Computed values

We ran r²SCAN+rVV10, from the optical spectrum on Sc6FeAs2 in P-62m and found that its ωp,intra is 1.87 eV.
When DyTiO3Cl in C2/m is calculated with the Bethe-Salpeter equation for an X-ray absorption spectrum (on r²SCAN's bands) (remark: at one of O's 3 sites), the Bethe–Salpeter O 1s photoabsorption cross section at the lowest-energy peak is 1.70 Mb.
We ran r²SCAN on Ag2Zn7 in Cmcm and found that its shear modulus G is 51 GPa and its Young's modulus is 130 GPa.
We ran r²SCAN, for the best-conducting or the mean polarisation on Nb7Mo5 in P4/mmm (remark: above a zero of ε1 at 3.38 eV that is too damped to count) and found that its lowest plasmon resonance energy (max-conductivity or avg. polarization) is 11.01 eV.
When Na2CuIn3 in Cm is calculated with r²SCAN, the mass density is 5.16 g/cm³, the energy relative to competing phases is 77 meV per atom, the cohesive energy is 2.34 eV/atom and the Fermi-level density of states is 0.30 per eV per atom.
We ran r²SCAN on YPd2Ge in Pnma and found that its B0 is 127 GPa.
We ran r²SCAN on ZnInAsTe in I2_12_12_1 and found that its enthalpy of formation is -0.44 eV/atom.
We ran r²SCAN+rVV10 on thorium diantimonide in P4/nmm and found that its enthalpy of formation is -0.93 eV/atom.
When LiSiS2 in P2/m is calculated with HSE, the calculated VBM–CBM gap is 2.95 eV.
When 1T-TiSe2 in P-3m1 is calculated with rev-vdW-DF2, the cell volume per atom is 21.4 A^3/atom. In experiments on TiSe2 (P-3m1), the volume is 21.80 Å³/atom (diffraction).
When a tetragonal Na2ZnSnS4(121) slab is calculated with r²SCAN, the E_surf is 0.49 J m-2.
When Hg3Tl3S in P21/m is calculated with phonons alone in r²SCAN, at 300 K, the electron λ_mfp (300 K, r2SCAN) is 4.1 nm.